Calculated properties

r²SCAN gives Sr6GaN5 [P63/mcm] a B0 of 67 GPa.

r²SCAN+rVV10, with independent particles gives Ho3PbTe2 [Immm] an Im(ñ) of the film at 365 nm of 1.70 and a real part of the film's complex refractive index at 365 nm of 2.60.

Meep, on r²SCAN gives CaPd3O4 [Pm-3n] an image contrast of the mask's dense lines of 99.2 % and a mask ΔBF between two pitches of 6.4 nm.

at 0 K, r²SCAN+rVV10 predicts that AlNdBa2O5 [P21] has a largest clamped electro-optic coefficient of 4.75 pm/V, a maximum clamped electro-optic figure of merit n³r of 34.3 pm/V and a best-direction ratio of clamped n³r to the dielectric constant along the field of 1.20 pm/V.

hybrid HSE06, quasi-harmonic to first order predicts that beta-Cr2CaO4 has a mean αL (HSE06, 300–1000 K) of 8.91 ×10⁻⁶ K⁻¹, an orientationally averaged CLTE at room temperature calculated with HSE06 of 7.3 ×10⁻⁶ K⁻¹, a Grüneisen γ (300 K, HSE06) of 1.38 and a HSE06 thermal pressure coefficient at room temperature of 4.11 MPa/K. As measured, it has a linear thermal expansion coefficient of 9.47 10⁻⁶/K (301 to 973 K, high-temperature synchrotron X-ray diffraction).

r²SCAN predicts that CrYO3 [Pnma] has a formation energy per atom of -3.22 eV atom⁻¹.

isotropic Eliashberg theory in r²SCAN predicts that Ga3Zn2Nd2 [Cmcm] has a Tc (isotropic Migdal–Eliashberg) of 0.1 K.

r²SCAN predicts that AuNa2 [I4/mcm] has a mass per unit volume of 5.40 g/cm3, an energy relative to the most stable decomposition products of -13 meV per atom, a cohesive energy (E_coh) of 2.14 eV atom⁻¹ and a density of states at the Fermi level of 0.29 per eV per atom.

r²SCAN gives Hf2Ge [I4/mcm] a net magnetization of 0.00 μB per atom.

r²SCAN+U gives TiMnPr2O6 [P21/c] (remark: 4f levels left out) a calculated Eg (direct) of 2.21 eV.

r²SCAN, with independent particles gives Zn2Ca3Ge3 [Cmcm] an Im(ñ) of the film at 193 nm of 1.82 and a real part of the film's complex refractive index at 193 nm of 1.04.

r²SCAN+rVV10 gives Nb2SnO6 [C2/c] a V/N of 12.8 Å3/atom. As measured, Nb2SnO6 (C2/c) has a volume of 12.87 Å³/atom (diffraction).

r²SCAN predicts that BeCu2GeS4 [I-4] (temperature: 300) has a r2SCAN BTE lattice thermal conductivity along c at room temperature of 8.29 W/(m·K).

r²SCAN predicts that Ga3CuMg3 [C2/m] has a net magnetization of 0.00 μB per atom.

Ziman's formula (on r²SCAN's electron-phonon coupling, with PBEsol's spin-orbit correction) predicts that Ta5N6 [P63/mcm] has a temperature coefficient of the phonon-limited resistivity at room temperature (r2SCAN, with any spin-orbit correction) of 0.402 % per K.

r²SCAN gives the (10-1) surface of two-layer pseudowollastonite (CaSiO3) [C2/c] an ionization potential of 7.09 eV.

r²SCAN, with independent particles gives Ni4KP2 [R-3m] an Im(ñ) of the film at 365 nm of 1.74 and a real part of the film's complex refractive index at 365 nm of 1.89.

r²SCAN+U predicts that monoclinic wolframite-type CuWO4 [P2/c] (remark: without scattering by spins) has a BTE-calculated LTC along the a axis at room temperature using r2SCAN+U of 6.59 W/(m·K), a κ_lat,b (300 K, BTE, r²SCAN+U) of 6.53 W/(m·K), a lattice thermal conductivity along the c axis at room temperature (BTE, r2SCAN+U) of 7.32 W/(m·K), a phonon thermal conductivity κph in the direction where it is highest, from the Boltzmann equation with r2SCAN+U at room temperature of 9.26 W/(m·K) and an average κL at room temperature without isotope scattering (r2SCAN+U, phonon BTE) of 6.96 W/(m·K).

r²SCAN predicts that the (10-2) surface of Ta3NdO9 [P21/m] has a surface energy of 0.89 J m⁻².

HSE06 predicts that BaNaSbSe3 [P21/c] has a calculated band gap Eg of 2.26 eV.

HSE06 predicts that Ga2Mg3Se6 [R3] has a calculated band gap Eg of 2.38 eV.

r²SCAN gives Mn5GeB2 [I4/mcm] a largest atom-resolved magnetic moment of 2.65 μ_B, a saturation magnetization of 1.44 T, an unsigned degree of spin polarisation at EF of 25 % and an energy of the lowest non-ferromagnetic order relative to the ferromagnetic state of 39 meV per magnetic atom.

Meep, on r²SCAN+U with the gap of HSE06 gives Ca3V2O7 [Cmc21] a wire grid polarizer contrast ratio at 365 nm of 1.5 dB and a wire-grid polarizer transmittance at 365 nm of 92 %.

r²SCAN+U gives LiNbO3-type FeScO3 [R3c] a r2SCAN+U BTE phonon MFP at 50% thermal conductivity accumulation at room temperature of 45.7 nm and a relative weight of four-phonon processes in the scattering of heat-conducting phonons at room temperature (r2SCAN+U Boltzmann transport) of 4.7 %.

r²SCAN, for the best-conducting or the mean polarisation gives Lu2AsTe [R-3m] (wavelength: 633, thickness: 10) (remark: above a zero of ε1 at 1.52 eV that is too damped to count) an energy ħω_pl of the lowest plasma resonance (highest-conductivity or mean polarisation) of 16.98 eV.

HSE06 gives LiLa4CuO8 [Cmmm] a calculated Eg (direct) of 2.81 eV, a mass per unit volume of 6.91 g/cm3 and an energy relative to the most stable decomposition products of 14 meV per atom.

Boltzmann equation in PET-MAD, on a structure that the potential relaxed and DFT didn't predicts that Ag2CdGeTe4 [I-42m] (temperature: 300) (remark: without scattering by electrons) has a lattice thermal conductivity along the b axis at room temperature from the Boltzmann transport equation with a machine-learning potential of 1.33 W/(m·K) and a c-axis lattice thermal conductivity at room temperature from the Boltzmann transport equation with a machine-learned potential of 1.27 W/(m·K).

r²SCAN predicts that the (100) surface of Ti8GaN4 [I4/m] has a vacuum work function of 3.73 eV.

r²SCAN+rVV10 predicts that Zr2CaBaO6 [Imm2] has a mass per unit volume of 5.46 g/cm3, an energy relative to the most stable decomposition products of 45 meV per atom and a cohesive energy (E_coh) of 6.96 eV atom⁻¹.

an independent-particle absorption spectrum (r²SCAN, shifted to HSE06's gap) predicts that Rb2SbF5 [Cmcm] (gap: HSE06, wavelength: 589, thickness: 500) has a calculated optical absorption edge minus bandgap of 0.07 eV, an index of refraction at 589 nm of 1.54 and a birefringence at 589 nm of 0.056.

r²SCAN predicts that the (011) surface of Pt8Ho2B [Amm2] has a surface energy of 1.60 J m⁻².

r²SCAN+rVV10 predicts that BaMg2Sb2 [P-3m1] has an elastic shear modulus of 28 GPa and a tensile modulus of 68 GPa.